Computed values

compound; symmetry; system; method; remark; result; measured
WNbS4; Pmma, no. 51; W_{Nb}^× defect, 24 atoms per supercell; rev-vdW-DF2; doubtful; DOS within ~0.4 eV of E_F 0.339 states/eV per atom; -
Zn3HgCdPbSe6; Cm, no. 8; -; PBE0; -; calculated band gap 2.4 eV; -
BaSbCl; Cc, no. 9; -; SCAN; -; calculated band gap 0.4 eV; -
hcp Ag(0001) surface; -; 14.5 Å thick film; rSCAN; -; vacuum work function 4.5 eV; Ag (Fm-3m): work function = 4.7 eV (clean surface)
wurtzite ZnO; P63mc; (10-10) surface, 8.5 Å film; PBE+D3; -; E_vac − E_VBM 5.8 eV; ionisation energy = 7.82 eV ((10-10) face)
wurtzite CdS; -; Mn_{Cd} defect, doped with 25% manganese; LDA; -; "cell length a 4.035 Å; c lattice constant 6.552 Å; average distance from the impurity site to the 4 nearest atoms 2.392 Å; atomic volume change ΔΩ/Ω_0 -4.154 %"; -
Ga3In2PAs4; Cm, no. 8; Sn_{Ga} defect (site 2 of 3), 1 in every 9 substituted; r2SCAN; doubtful; energy of substitution 1.2 eV; -
Zn3Ga2O6; R3m; N substituting for O (site 5 of 6), 16.7% N; LDA; -; "net μ_spin per cell 0.960 μ_B; largest on-site spin moment 0.520 μ_B"; -
ordered Ga0.5Al0.5P; P-4m2, no. 115; Cd_{Al} defect, 1 in every 8 substituted; PBE; doubtful; energy of substitution 2.0 eV; -
rock-salt HfN; Fm-3m, no. 225; P_{N} defect, 1 in every 16 substituted; r2SCAN; -; energy of substitution 3.7 eV; -
Zn5S2Se2Te(11-20) surface; R3m, no. 160; 6.1 Å thick film; PBE; -; "average nearest-neighbor distance ⟨d_NN⟩ 2.373 Å; slab thickness d between the centres of the outermost atoms 4.788 Å; minimum distance between any two atoms 2.271 Å"; -
GeSSe; -; Se_{S}^× defect in a sheet, 48 atoms per supercell, pure elements as reference; r2SCAN; doubtful: it includes the strain energy of another functional's geometry; formation energy E_f 0.1 eV; -
beta-Ga2O3; C2/m; (100) surface, 11.9 Å film; PBE; doubtful: it includes the strain energy of another functional's geometry; E_surf 0.4 J m⁻²; -
ordered W0.5Mo0.5(010) surface; Cmmm, no. 65; 8.9 Å thick film; optB86b-vdW; doubtful: it includes the strain energy of another functional's geometry; E_surf 3.4 J m⁻²; -
stishovite (SiO2); P4_2/mnm, no. 136; (110) surface, 9.0 Å thick film; PBE+D3; doubtful: it includes the strain energy of another functional's geometry; E_surf 1.7 J m⁻²; SiO2 (amorphous): mean surface energy = 0.27 J/m² (surface enthalpy)
WSeTe; P-3m1, no. 164; nanosheet, 2 monolayers; LDA; -; EA 3.5 eV; -
RuNi3; Pmmn; (100) surface, 8.2 Å film; SevenNet-l3i5 (machine-learned potential); -; E_surf 2.2 J m⁻²; -
ordered WSi1.5Ge0.5(010) surface; Amm2, no. 38; 9.2 Å thick film; PBE; -; E_surf 2.0 J m⁻²; -
Al2CuAu; P2_1/m, no. 11; -; PET-MAD-S 1.6 (machine-learned potential); -; bulk modulus K 101 GPa; -
SrCaSbI; P4/mmm; (110) surface, 6.6 Å film; PBEsol; -; E_vac − E_VBM 3.9 eV; -
WMoSi4; Cmmm; (010) surface, 3.9 Å film; PBEsol; -; vacuum work function 4.5 eV; -
MoW3Se4Te4; Pm, no. 6; Va_{Te}^× defect (site 2 of 4), 24 atoms per supercell; PBEsol0; doubtful; "net μ_spin per cell 0.500 μ_B; largest on-site spin moment 0.134 μ_B"; -
YCdO2Br; P2_1/m, no. 11; -; PBEsol; -; heat of formation -2.2 eV atom⁻¹; -
Ga4Te2SeS; -; sheet; PBE; doubtful; EA 4.2 eV; -